Simulation summary

HgCdTe2 (I-42d) was studied in HSE06, where its computed minimum direct energy gap equals 0.70 eV.
Within HSE06, TlSr6Ag3Te14 (P63/mcm) is found to have a computed minimum direct energy gap of 1.38 eV.
Within HSE06, orthorhombic Sm3IrO7 (P2_12_12_1) (remark: 4f levels left out) is found to have a computed minimum direct energy gap of 1.68 eV.
Within HSE06, cubic Sb3AsO6 (P2_13) is found to have a computed minimum direct energy gap of 4.95 eV, a computed E_gap with SO coupling of 4.79 eV, a crystallographic density D_x of 3.34 g/cm3 and an energy above the lowest-energy combination of other phases of 60 meV/atom.
orthorhombic PdPt4S5 (Cccm) was studied in HSE06, where its computed minimum direct energy gap equals 1.43 eV.
Ti5O9(SO3) (P-1) was studied in HSE06, where its computed minimum direct energy gap equals 3.87 eV, its crystallographic density D_x equals 3.64 g/cm3 and its energy above the lowest-energy combination of other phases equals 83 meV/atom.
Within r2SCAN, rhombohedral CdAlGe3Si3AsS (R3m) is found to have a computed minimum direct energy gap of 0.93 eV.
LiAl2Ti2NbO10 (Amm2) was studied in HSE06, where its computed minimum direct energy gap equals 4.62 eV and its computed E_gap with SO coupling equals 4.45 eV.
tetragonal CsInTe2 (I-42d) was studied in HSE06, where its computed minimum direct energy gap equals 1.83 eV.
Within HSE06+D3, CuCdAuSiTe4 (Pc) is found to have a computed minimum direct energy gap of 1.29 eV, a crystallographic density D_x of 6.78 g/cm3 and an energy above the lowest-energy combination of other phases of 29 meV/atom.
orthorhombic HfW2N4 (Pmc2_1) was studied in HSE06, where its computed minimum direct energy gap equals 1.16 eV.
monoclinic Ca2Ga2TeO8 (C2/m) was studied in HSE06, where its computed minimum direct energy gap equals 4.40 eV and its computed E_gap with SO coupling equals 4.22 eV.
monoclinic Ca2(O2)Cl2 (C2/m) was studied in HSE06, where its computed minimum direct energy gap equals 5.26 eV.
cubic LaY3O6 (Ia-3) was studied in HSE06, where its computed minimum direct energy gap equals 5.56 eV, its crystallographic density D_x equals 5.32 g/cm3 and its energy above the lowest-energy combination of other phases equals 26 meV/atom.
Within HSE06, monoclinic GdBiFe2O6 (Pm) is found to have a computed minimum direct energy gap of 3.32 eV and a computed E_gap with SO coupling of 3.18 eV. In the lab, GdBiFe2O6 (alloy, Pnma) shows a band gap of 1.8 eV (UV-vis absorption).
tetragonal ZnCN2 (I-4m2) was studied in HSE06, where its computed minimum direct energy gap equals 4.99 eV.